First-principles data

SnMgAg$_{2}$STe$_{3}$ (#9) was studied in HISS, where its effective mass of electrons equals 0.16 m₀.

Within r2SCAN+D3(BJ), ScPS4 (P-1) (-0.75% biaxial strain in the (001) plane) is found to have an effective mass of electrons of 0.99 m₀.

Within DFT-LDA, Bi2O2Se (I4/mmm) is found to have an effective mass of electrons of 0.17 m₀. When it is measured, the electron mass is 0.14 m_e (body-centred tetragonal, single crystal, in the basal plane, 10 K, ARPES).

Zn$_{7}$S$_{2}$Se$_{2}$Te$_{3}$ (#160) was studied in DFT (PBEsol), where its effective mass of electrons equals 0.09 m₀.